Q: What does PET-OMat-S (machine-learned potential) give for LuFe₄P₁₂ [Im-3, #204]?
A: The atomic volume is 14 Å^3/atom.

Experimentally, CoF3 (R-3c) has a = 5.035, c = 13.22 Å (VF3 type) and a density of 3.88 g/cm³ (hexagonal).
Q: What does PBE give for CoF3 [R-3c]?
A: The a-axis lattice constant is 5.075 Å, the c lattice constant is 13.17 Å, the ρ is 3.931 g/cm³, the average distance from each atom to its closest neighbor is 1.912 Å and the shortest distance between cobalt and a neighbouring atom is 1.912 Å.

Task: estimate the PBEsol result for Al4PAs2Sb [Pmm2] (+2% biaxial strain in the (001) plane).
Answer: lowest zone-center optical phonon frequency (negative if imaginary) 68.21 1/cm

As measured, unstrained WO2 (P21/c) has a volume of 11.09 Å³/atom (diffraction).
Task: estimate the PBEsol result for rutile WO₂ (+1.2% (001) biaxial strain).
Answer: atomic volume 11 Å^3/atom

Task: estimate the LDA result for CsCl-type LuAu.
Answer: DOS near EF (about ±0.2 eV) 0.487 states/eV per atom and Fermi-surface average of vF 7.065 10⁵ m/s

Task: estimate the PBE0 result for CTi2O6 [C222].
Answer: calculated Eg^dir 5.482 eV

Q: What does PBEsol give for MgZn₃S₄ [P3m1, #156] (+1.5% (0001) biaxial strain) (remark: without LO-TO splitting)?
A: The highest Γ-point phonon frequency is 380 1/cm.

Task: estimate the PBEsol result for SrPbTiSnO6 [P4mm] (remark: doubtful).
Answer: conduction-band effective mass 0.70 m₀

Q: What does PBE give for WVN₂ [P6₃/mmc, #194] ([11-20] axis strained uniaxially by +3.6%)?
A: The atomic volume is 10 Å^3/atom.

Task: estimate the PBE0@PBE result for ZrWO₅ [I4mm, #107].
Answer: calculated Eg^dir 3.865 eV

Q: What does PBEsol give for GeSiO4 [P-421m] (+1.5% uniaxial strain along [001], other dimensions held)?
A: The average distance from each atom to its closest neighbor is 1.810 Å, the shortest O nearest-neighbour distance is 1.792 Å and the first-shell O bond distance (max.) is 1.896 Å.

Task: estimate the PET-OMat-S (machine-learned potential) result for NbTiSi₂ [Pmmm, #47].
Answer: G_VRH 63.76 GPa, Young's modulus (Voigt–Reuss–Hill average) 167.2 GPa, Poisson's ratio (Voigt–Reuss–Hill average) 0.311, longitudinal acoustic velocity (polycrystalline average) 6.617 km s⁻¹, polycrystalline transverse sound velocity 3.464 km s⁻¹ and ΘD (elastic) 463.8 K

Experiment gives PbSe (Fm-3m) a smallest direct gap of 0.29 eV (rocksalt, 300 K, direct).
Task: estimate the GW (G0W0@PBE) result for rock-salt PbSe [Fm-3m, #225].
Answer: calculated Eg^dir 0.589 eV

Task: estimate the PET-OMAD-S (machine-learned potential) result for Heusler TiFe₂Sn [Fm-3m, #225] (-0.5% (001) biaxial strain).
Answer: lowest zone-center optical phonon frequency (negative if imaginary) 228.8 1/cm

Q: What does MACE-MPA-0 (machine-learned potential) give for IrPt₂NiSi₄ [Pm, #6]?
A: The bulk elastic modulus is 183 GPa.

Q: What does AM05 give for PbZnTe2 [R-3m]?
A: The DOS near EF (about ±0.2 eV) is 0.151 states/eV per atom and the Fermi-surface average of vF is 5.785 10⁵ m/s.

Q: What does MACE-MPA-0 (machine-learned potential) give for Zr₃TiSe₈ [P-43m, #215]?
A: The elastic stiffness coefficient c11 is 122.2 GPa, the elastic stiffness coefficient c12 is 56.32 GPa and the elastic stiffness coefficient c44 is -49.69 GPa.

Q: What does r²SCAN+rVV10 give for Zr2TiN3 [C2/m]?
A: The calculated band gap is 0.0 eV.

Experiment gives unstrained TiCo2Al (Fm-3m) an ordered moment of 0.35 μB (for Co).
Q: What does PBE give for TiCo₂Al [P4/mmm, #123] (+2% (001) biaxial strain)?
A: The DOS near EF (about ±0.2 eV) is 0.721 states/eV per atom, the Fermi-surface average of vF is 2.685 10⁵ m/s, the electron spin polarization in an energy window around EF is 0.89 %, the maximum local spin moment is 0.102 μ_B and the mean in-plane stress σ∥ (positive = tensile) is 4.385 GPa.

Q: What does PBEsol give for Ag₂NiSn [Pmm2, #25] (+1.5% (001) biaxial strain)?
A: The atomic volume is 16 Å^3/atom.

Task: estimate the PBEsol result for HfSiC2 [P63mc].
Answer: ΘD (elastic) 393.9 K

Q: What does PET-OMAD-S (machine-learned potential) give for Pb₂MgS₂Se [P3m1, #156] (remark: without LO-TO splitting)?
A: The highest Γ-point phonon frequency is 268 1/cm.

Q: What does PBE give for Zr₄TaC₅ [I4/mmm, #139] ([100] axis strained uniaxially by -0.8%)?
A: The DOS near EF (about ±0.2 eV) is 0.198 states/eV per atom.

Q: What does SevenNet-l3i5 (machine-learned potential) give for Ba₂ZrHfO₆ [Fm-3m, #225]?
A: The lowest zone-center optical phonon frequency (negative if imaginary) is 46.50 1/cm.

Task: estimate the PBEsol result for TiCoAl₂ [Fm-3m, #225] (external pressure of 4.5 GPa) (remark: doubtful).
Answer: maximum local spin moment 0.582 μ_B

Q: What does r²SCAN give for TaMoC2 [C2/m]?
A: The calculated band gap is 0.0 eV.

Task: estimate the PBEsol result for tetragonal PtS (remark: without LO-TO splitting).
Answer: highest Γ-point phonon frequency 477 1/cm

Q: What does PBE give for NaLiClBr [R3m, #160] (external pressure of 0.5 GPa) (remark: without LO-TO splitting)?
A: The highest Γ-point phonon frequency is 294 1/cm.

Q: What does SevenNet-l3i5 (machine-learned potential) give for RuWCN [P3m1]?
A: The ΔHf is 0.2 eV per atom.

Q: What does PBE give for KTiH₃ [Pm-3m, #221] (at the lattice parameters of KVH₃)?
A: The magnetic moment is 0.0 μB per atom.

Q: What does PET-OMat-S (machine-learned potential) give for Pt₄AgLiIn₂ [P4/mmm, #123] (remark: without LO-TO splitting)?
A: The highest Γ-point phonon frequency is 363 1/cm.

Q: What does PBE give for Hf₃Zr₂N₅ [R-3m, #166] (-1% (0001) biaxial strain)?
A: The a-axis lattice constant is 3.190 Å, the c lattice constant is 39.93 Å, the ρ is 11.16 g/cm³, the average distance from each atom to its closest neighbor is 2.251 Å, the shortest Hf nearest-neighbour distance is 2.226 Å and the first-shell Hf bond distance (max.) is 2.276 Å.